Computed values

ZrNb3V8 (P3m1) | r2SCAN meta-GGA | volume: 15.4 Å³ per atom
LaEuI₄ (C2/c) | r²SCAN+rVV10 | volume: 38.2 Å³ per atom [experimental value: volume 38.22 Å³/atom (diffraction)]
La2Cu3InGe4 (P-4m2) | r2SCAN meta-GGA | volume: 19.4 Å³ per atom
Mg7Pd2Zn2 (C2/m) | r2SCAN meta-GGA | volume: 18.2 Å³ per atom